Calculated properties

crystal, symmetry, system, functional, remark, result, observed
orthorhombic ZrTiSi₂, No. 31, -, PBEsol, -, density of states within about 0.4 eV of the Fermi level 0.383 states/eV per atom, -
tetragonal PbSn₄Se₅, No. 139, "(110) facet, 6.0 Å thick film", PBEsol, -, ionization energy 3.99 eV, -
rhombohedral ZnInAlO₄, No. 160, "(11-20) facet, 4.9 Å thick film", PBE, -, electron affinity 4.46 eV, -
tetragonal TiZrN₂, No. 123, "(110) facet, 8.8 Å thick film", optB88-vdW, -, work function 2.56 eV, -
InGaAsP, Pmm2, -, PBEsol, -, lattice constant a 4.064 Å; lattice constant b 4.073 Å; lattice constant c 17.36 Å, -
orthorhombic TaWSi₄, No. 65, "(010) facet, 15.9 Å thick film", PBE, -, density of states within about 0.2 eV of the Fermi level 0.333 states/eV per atom, -
Sc2InN3, Immm, "(001) surface, 14.4 Å film", PBEsol, -, calculated band gap 0.29 eV, -
Al3As2Sb, Imm2, "(010) surface, 12.5 Å film", PBE, -, surface energy 0.70 J/m2, -
rhombohedral TaNbC₂, No. 166, "(11-20) facet, 7.8 Å thick film", PBE, doubtful: it includes the strain energy of another functional's geometry, surface energy 3.32 J/m2, -
RhGe (rhodium germanide), -, "(001) surface slab, with a thickness of about 10 Å", PBEsol+SOC, -, calculated band gap 0.00 eV, -
orthorhombic LGSe, -, "Sb dopant on a Se site (site 1 of 2), sublattice concentration 1/16", HSE06@PBE, doubtful, calculated widest gap near the Fermi level 1.284 eV, "undoped LiGaSe2 (Pna21): band gap 3.13 eV (295 K, optical transmittance)"
trigonal ZrSSe, No. 156, "isolated sheet, N = 2 layers", PBE+D3(BJ), -, electron affinity 5.25 eV, -